| Formula | Symmetry | Case | Theory | Remark | Result | observed |
|---|---|---|---|---|---|---|
| PdMn3Na2O6 | P-1 | - | r²SCAN | - | total magnetic moment per atom 0.9 Bohr magnetons per atom | - |
| W5Mo2 | Fmmm | +3.6% uniaxial strain along [010], other dimensions held | EAM (force field) | - | E_strain 29.71 meV per atom; uniaxial tensile stress (negative in compression) 16.16 GPa | - |
| germanium dioxide | I4_1/amd | on the lattice of TiO2 | GW (G₀W₀@PBE) | - | theoretical min. direct gap 3.708 eV | unstrained GeO2 (rutile, P42/mnm): band gap 4.6 eV |
| fluorite-type tin dioxide | - | - | revPBE | - | theoretical VBM–CBM gap 0.2 eV | SnO2 (phase not stated): band gap 3.5 eV (before swift heavy ion irradiation) |
| Co2RuV3Si3 | Imm2 | -1.2% biaxial strain in the (001) plane | PW91 | - | density of states N(E) averaged over approximately EF ± 0.2 eV 0.488 states/eV per atom | - |
| V2W3 | C2/m | +1.2% uniaxial strain along [001] | PBEsol | - | largest V–ligand distance in the first coordination shell 3.094 Å; mean transverse normal strain -0.427 % | - |
| tin | P4/nmm | - | r²SCAN | doubtful | density of states N(E) averaged over approximately EF ± 0.4 eV 0.548 states/eV per atom | - |
| ThRu2Ge2 | I4/mmm | -0.8% uniaxial strain along [110] | PBEsol | without LO-TO splitting | highest phonon wavenumber at q = 0 (without LO–TO splitting) 294 cm^-1 | - |
| cubic perovskite lead metagermanate | - | -1% uniaxial strain along [001] | SCAN | doubtful: so small a gap may close between the k-points | theoretical VBM–CBM gap 0.1 eV | PbGeO3 (phase not stated): optical gap 3.94 eV (powder, nanostructure, flower-like microstructures of nanorods 100-300 nm wide, optical absorption edge) |
| ordered In0.5Ga0.5S | - | 2D form, on the lattice of InGaSe2 | PBE | - | ionization energy 6.1 eV | - |
| ordered Al1.5Ga0.5BN3 | P1 | - | PBEsol | - | theoretical density 4.005 g/cc; average nearest-neighbour interatomic distance 1.695 Å; lattice parameter along the a axis 4.693 Å; unit-cell edge length b 5.104 Å; cell parameter along the c axis 5.118 Å; average distance from the Ga site to its 4 nearest neighbors 1.943 Å | - |
| Al6Ni3Rh2Ru | Pmm2 | - | revPBE | - | density of states N(E) averaged over approximately EF ± 0.4 eV 0.419 states/eV per atom | - |
| hexagonal NiMg2 | - | at 10 GPa | EAM (force field) | doubtful: it relaxed to a cell whose proportions differ from the given one's by over 8% | V/N 17 Å3/atom | NiMg2 (P6222) at ambient pressure: volume 17.25 Å³/atom (diffraction) |
| 3C-SiC | F-43m | -1% uniaxial strain along [001] | HSE06@PBE | - | theoretical min. direct gap 5.737 eV | unstrained SiC (cubic, F-43m): smallest direct gap 6.0 eV (300 K) |
| GeBiSbSe4 | I-4m2 | - | PET-OMAD-S (machine-learned potential) | without LO-TO splitting | highest phonon wavenumber at q = 0 (without LO–TO splitting) 142 cm^-1 | - |
| MoW2Te2SSe3 | - | 2D form, +0.75% biaxial strain in its plane | HSE06@PBE | - | theoretical min. direct gap 1.798 eV | - |
| ordered ZnS0.5Se0.5 | P-4m2 | +3% biaxial strain in the (100) plane | PBE0@PBE | - | theoretical min. direct gap 3.070 eV | - |
| Ge2Sb2S5 | Cm | - | HSE06@PBE | - | theoretical VBM–CBM gap 0.5 eV | - |
| Al2TaTi | P3m1 | +2.4% biaxial strain in the (0001) plane | PBE | - | E_strain 14.19 meV per atom; avg. in-plane stress (+ = tension) 5.513 GPa | - |
| Ga3NPAs | Cm | -1% biaxial strain in the (001) plane | PBEsol | - | lattice parameter along the a axis 12.10 Å; unit-cell edge length b 3.637 Å; cell parameter along the c axis 5.189 Å; theoretical density 5.271 g/cc; average nearest-neighbour interatomic distance 2.106 Å; shortest Ga nearest-neighbour distance 1.949 Å | - |
| InCuPI | I2_12_12_1 | +1.5% shear strain between [010] and [001] | HSE06 | doubtful: the step to a band edge, which was taken from another method's bands, may not hold here | theoretical min. direct gap 1.100 eV | - |
| Mg2Li | P6_3/mmc | +1% uniaxial strain along [0001] | PBEsol | - | V/N 21 Å3/atom | - |
| Al4CuRh | Cmmm | at 10 GPa | r²SCAN | - | V/N 15 Å3/atom | - |
| Pd2ThSi2 | I4/mmm | - | PBEsol | - | softest optical mode frequency at q = 0 (negative if unstable) 95.25 cm^-1 | - |
| ordered In0.5Ga0.5P | R-3m | - | PBEsol | without LO-TO splitting | highest phonon wavenumber at q = 0 (without LO–TO splitting) 257 cm^-1 | In0.5Ga0.5P (alloy, F-43m): highest zone-centre phonon 372 cm⁻¹ (infrared transmission) |
| In2CuSn | C2/m | at 0.5 GPa | PBEsol | - | largest Cu–ligand distance in the first coordination shell 2.699 Å; relative volume change -0.809 % | - |
| Al4Ni3Co | P4/mmm | -1.5% biaxial strain in the (001) plane | PBEsol | - | perpendicular strain ε⊥ along the (001) normal 2.285 % | - |
| Ag3LaBa2O6 | P4/mmm | - | PW91 | doubtful | density of states N(E) averaged over approximately EF ± 0.4 eV 0.144 states/eV per atom | - |
| β-lithium aluminide | Fd-3m | - | WC | - | V/N 16 Å3/atom | - |
| Ni4Lu3YSb4 | P-43m | at 12 GPa | LDA | doubtful: the gap is so narrow that the bands may be inverted | directionally averaged hole effective mass (harmonic mean) 0.285 m₀ | - |
| TlYBr4 | Cmmm | - | LDA | - | directionally averaged hole effective mass (harmonic mean) 0.529 m₀ | - |
| ordered SnS1.25Se0.75 | Cm | - | MACE-MPA-0 (machine-learned potential) | - | softest optical mode frequency at q = 0 (negative if unstable) 51.56 cm^-1 | - |